ZrBeSi (P63/mmc), (11-20) surface, 7.4 Å film | HSE06 (remark: doubtful: the k-points may have missed a band edge, or a crossing of bands) | calculated Eg^dir: 0.269 eV
CaMgSi (Pnma), (010) surface, 4.4 Å film | PBE (remark: doubtful: the gap is so narrow that the bands may be crossed or inverted) | calculated Eg^dir: 0.095 eV [observed: bulk CaMgSi (Pnma): band gap = 0.26 eV (photoemission)]